Formula, Symmetry, Case, measured, Theory, Remark, Result
ordered Zr0.25Hf0.75S2, -, sheet, -, DFT-HSE06, -, CBM depth below vacuum 4.9 eV
Al2 Ca1 O6 Sn1, No. 155, pressurized to 10 GPa, -, revPBE+D3(BJ), -, theoretical minimum direct band gap 1.469 eV
O3 Ru1 Ti1, No. 161, pressurized to 5 GPa, -, DFT-r2SCAN, -, lattice parameter along the a axis 4.830 Å; c 14.94 Å; mass density 6.499 g/cm³; average nearest-neighbor distance ⟨dNN⟩ 1.953 Å; minimum first-shell coordination distance d_min of Ti 1.933 Å; longest Ti–X distance (X = first-shell neighbor) 2.093 Å
copper(II) oxide, -, sheet, -, PBE+SOC, -, E_vac − EF 4.8 eV
Mo2 P4 Ta1 W1, No. 38, -, -, PET-OMat-S (machine-learned potential), -, volume per atom 15 Å^3/atom
beta-cristobalite silicon dioxide, No. 122, pressurized to 5 GPa, SiO2 (P3221) at ambient pressure: volume 12.55 Å³/atom (diffraction), DFT-PBEsol, doubtful: it relaxed to a cell whose proportions differ from the given one's by over 8%, volume per atom 12 Å^3/atom
Ge3 Si1 Sn2, No. 8, uniaxial strain ∥ [010]: +1%, -, DFT-PBEsol, -, theoretical Eg 0.0 eV
Cu1 La1 S2, No. 14, -, -, DFT-PBEsol, -, minimum first-shell coordination distance d_min of La 2.845 Å; longest La–X distance (X = first-shell neighbor) 3.481 Å
Fe2 Mn1 Ni12 Pt1, No. 166, -, -, PET-OMat-S (machine-learned potential), -, elastic stiffness constant C44 77.22 GPa
cubic cadmium selenide, No. 216, sheared by +2.25% between the [001] and [110] axes, -, PET-OMat-S (machine-learned potential), -, ΔE vs. the undeformed cell 1.013 meV per atom; tangential stress 0.489 GPa
LiTaRu2, Fm-3m, on the lattice of LiWRu2, -, MACE-MPA-0 (machine-learned potential), -, polycrystalline P-wave velocity 5.347 km s⁻¹; polycrystalline transverse sound velocity 2.739 km s⁻¹; ΘD (elastic) 380.9 K
Al2 Cu1 Li1, No. 164, -, -, DFT-PBEsol, -, volume per atom 19 Å^3/atom
ordered HgS0.25Se0.25Te0.5, No. 25, -, -, SCAN, doubtful: it includes the strain energy of another functional's geometry, E_form 0.0 eV atom⁻¹
B1 Co1 Fe1, No. 8, uniaxial strain ∥ [010]: +0.8%, -, PET-OMat-S (machine-learned potential), -, volume per atom 9 Å^3/atom
O'3-sodium manganese dioxide, -, -, "ordered moment 2.92 μB (for Mn, neutron powder diffraction)", DFT-PBE, "not the ground state; doubtful: differences from other cells or methods may come from unequal k-meshes, smearings or other settings", highest spin moment of any atom 3.156 μB
potassium plumbate, No. 63, -, -, DFT-PBE, without LO-TO splitting, top zone-centre optical mode 589 1/cm
ordered Zr0.5Ti0.5SnS4, No. 12, -, -, DFT-PBEsol, -, E_form -0.9 eV atom⁻¹
Ba2 O7 Ta2, No. 227, -, -, HSE06@PBE, -, theoretical minimum direct band gap 2.675 eV
TiAl3-type Pd3In, -, "initially I4/mmm, polymorph 2", -, DFT-PBEsol, -, volume per atom 16 Å^3/atom
Al2 Sn1, No. 139, cell parameters taken from GaAl2, -, DFT (LDA), doubtful, mean Fermi velocity ⟨vF⟩ 12.48 10⁵ m/s
Ga8 N2 P5 Sb1, No. 160, -, -, DFT-PBEsol, -, mass density 4.766 g/cm³; average nearest-neighbor distance ⟨dNN⟩ 2.217 Å; lattice parameter along the a axis 3.741 Å; c 74.36 Å; mean N-site bond distance (CN = 4) 2.146 Å
C1 Cr2 N1, No. 166, spin-unpolarized, -, DFT-r2SCAN, doubtful: it includes the strain energy of another functional's geometry, E − E(FM start) 604.5 meV per Cr atom
ordered HfGe0.5Si0.5O4, No. 82, -, -, DFT-PBEsol, -, theoretical Eg 4.6 eV
In1 O7 Sc1 Si2, No. 15, -, -, MACE-MPA-0 (machine-learned potential), -, isotropic shear modulus μ (Hill approximation) 65.21 GPa; Hill-averaged Young's modulus 170.8 GPa; maximum zone-centre phonon frequency ω_max of the modelled cell 1090 1/cm; energy relative to the ordered C2 structure -2.491 meV per atom; Poisson's ratio (Voigt–Reuss–Hill average) 0.310; polycrystalline P-wave velocity 7.626 km s⁻¹
Ni3CuSn2, P-6m2, -, -, MACE-MPA-0 (machine-learned potential), -, bulk modulus 130 GPa
rhombohedral perovskite cesium germanium triiodide, -, -1% (11-20) biaxial strain, "unstrained CsGeI3 (R3m): volume 42.79 Å³/atom (293 K, diffraction)", MACE-MPA-0 (machine-learned potential), -, volume per atom 46 Å^3/atom
Hf1 S2 Sn1 Te2, No. 156, -0.5% (0001) biaxial strain, -, PBE+D3(BJ), -, electronic density of states near the Fermi level (within about 0.2 eV) 0.289 states/eV per atom; ΔE vs. the undeformed cell 0.413 meV per atom; average in-plane stress (tensile positive) -0.497 GPa
MgHgPBr, R3m, -, -, PET-OMat-S (machine-learned potential), -, volume per atom 30 Å^3/atom
nickel, No. 139, pressurized to 8 GPa, Ni (Fm-3m) at ambient pressure: volume 10.94 Å³/atom (diffraction), EAM (force field), doubtful: it relaxed to a cell whose proportions differ from the given one's by over 8%, volume per atom 10 Å^3/atom
Al1 N3 Sc2, No. 71, -, -, DFT-PBEsol, -, volume per atom 10 Å^3/atom
Au2 Sc1, No. 191, pressurized to 3 GPa, -, DFT-PBEsol, without LO-TO splitting, top zone-centre optical mode 172 1/cm
ordered Cd0.5Zn0.5Te, No. 156, -, -, DFT-PBEsol, -, lowest optical-branch frequency at the BZ center (negative for an imaginary mode) 30.46 1/cm